Simulation summary

formula, space group, observed, functional, cell volume per atom [Å³ per atom]
YCo4, I4/mmm, -, r2SCAN, 15
pyrochlore-type PbTcO3, -, -, r2SCAN, 14
ZrCo6Zn5, Cmmm, -, r2SCAN, 13
NaNiP3O9, R3, "NaNiP3O9 (Pcca): volume 12.71 Å³/atom (298 K, diffraction)", r2SCAN+U, 14
C5H4CuN2O4, P21/c, -, r2SCAN+rVV10, 10
La8GaAl2, C2/m, -, r2SCAN, 31
KAg2NbBr8, P-1, -, r2SCAN+rVV10, 30
Y3MgN, Pmmm, -, r2SCAN, 24
NaTh2P3, Immm, -, r2SCAN+rVV10, 26
AmPt6B2, P6/mmm, -, r2SCAN, 17
CsCaPmCl6, P-31c, -, r2SCAN+rVV10, 36
NiSn2Te2F2, P-4m2, -, r2SCAN, 21
InAlRuO6, P-31c, -, r2SCAN, 11
CeCu2Zn3, P6/mmm, volume 16.45 Å³/atom (diffraction), r2SCAN, 16
Gd2Ag2TeSe3, Cm, -, r2SCAN+rVV10, 26
BaCa(HPO4)2, P21/c, "volume 11.91 Å³/atom (293 K, diffraction)", r2SCAN, 12
Nb14WFe, Cmmm, -, r2SCAN, 17
Ba2Se, P-3m1, -, r2SCAN+rVV10, 48
KBaAu2H6, C2/c, -, r2SCAN, 15
Y3Sc4Ir4, Immm, -, r2SCAN, 21
Fr4TlF5, I4, -, r2SCAN, 28
Zr2Ga2Al, P4/mbm, -, r2SCAN, 18
La2IrZn3Ga4, P-4m2, -, r2SCAN, 19
TiNF, P4/nmm, -, r2SCAN, 12